First-principles data

1. AlF3 (Pm-3m): DFT (r2SCAN) volume 12 Å³ per atom [experiment: AlF3 (R-3c): volume = 10.92 Å³/atom (diffraction)]
2. Y<sub>2</sub>PN (P4/mmm, tetragonal): DFT (LDA) volume 18 Å³ per atom
3. titanium(IV) oxide (P3<sub>1</sub>21, trigonal): DFT-PBE volume 20 Å³ per atom [experiment: TiO2 (P42/mnm): volume = 10.41 Å³/atom (diffraction)]
4. AlInP<sub>2</sub> (aluminum indium phosphide) (P-4m2, tetragonal): DFT (LDA) volume 22 Å³ per atom